Computed values

Task: estimate the a learned potential, on a structure that the potential relaxed and DFT didn't result for F4 O1 Ta2 (Im-3m).
Answer: volume after relaxation with a machine-learning interatomic potential instead of DFT 12.29 Å³ per atom, formation energy from a machine-learning potential on its own relaxed structure without DFT relaxation -2.648 eV per atom and MLIP energy above competing phases (MLIP-relaxed structure, no DFT relaxation) 292 meV per atom

Q: What does a learned potential, on a structure that the potential relaxed and DFT didn't give for Cu1 La2 S1 Si1 (P63/mmc)?
A: The volume after relaxation with a machine-learning interatomic potential instead of DFT is 22.62 Å³ per atom, the formation energy from a machine-learning potential on its own relaxed structure without DFT relaxation is -1.393 eV per atom and the MLIP energy above competing phases (MLIP-relaxed structure, no DFT relaxation) is -44 meV per atom.

Task: estimate the a learned potential, on a structure that the potential relaxed and DFT didn't result for Cd3 Ge3 Nd2 Zn3 (P-62m).
Answer: volume after relaxation with a machine-learning interatomic potential instead of DFT 20.44 Å³ per atom, formation energy from a machine-learning potential on its own relaxed structure without DFT relaxation -0.340 eV per atom and MLIP energy above competing phases (MLIP-relaxed structure, no DFT relaxation) 87 meV per atom

Task: estimate the a learned potential, on a structure that the potential relaxed and DFT didn't result for As4 B2 Ge2 O13 (P1).
Answer: volume after relaxation with a machine-learning interatomic potential instead of DFT 15.94 Å³ per atom, formation energy from a machine-learning potential on its own relaxed structure without DFT relaxation -1.773 eV per atom and MLIP energy above competing phases (MLIP-relaxed structure, no DFT relaxation) 98 meV per atom

Q: What does a learned potential, on a structure that the potential relaxed and DFT didn't give for SeO2 (P41)?
A: The volume after relaxation with a machine-learning interatomic potential instead of DFT is 14.95 Å³ per atom, the formation energy from a machine-learning potential on its own relaxed structure without DFT relaxation is -0.755 eV per atom and the MLIP energy above competing phases (MLIP-relaxed structure, no DFT relaxation) is 42 meV per atom.
When SeO2 (P42/mbc) is measured, the volume is 14.65 Å³/atom (173 K, diffraction) and the formation enthalpy is -225.4 kJ/mol, or -0.7787 eV/atom (298 K).

Task: estimate the a learned potential, on a structure that the potential relaxed and DFT didn't result for K2NbWO4F2 (P4/mmm).
Answer: volume after relaxation with a machine-learning interatomic potential instead of DFT 13.17 Å³ per atom, formation energy from a machine-learning potential on its own relaxed structure without DFT relaxation -2.424 eV per atom and MLIP energy above competing phases (MLIP-relaxed structure, no DFT relaxation) 261 meV per atom

Q: What does a learned potential, on a structure that the potential relaxed and DFT didn't give for Al4SiSe2 (P-3m1)?
A: The volume after relaxation with a machine-learning interatomic potential instead of DFT is 23.30 Å³ per atom, the formation energy from a machine-learning potential on its own relaxed structure without DFT relaxation is -0.364 eV per atom and the MLIP energy above competing phases (MLIP-relaxed structure, no DFT relaxation) is 152 meV per atom.

Task: estimate the a learned potential, on a structure that the potential relaxed and DFT didn't result for C1 Hf2 In8 (R-3m).
Answer: volume after relaxation with a machine-learning interatomic potential instead of DFT 22.41 Å³ per atom, formation energy from a machine-learning potential on its own relaxed structure without DFT relaxation -0.273 eV per atom and MLIP energy above competing phases (MLIP-relaxed structure, no DFT relaxation) 33 meV per atom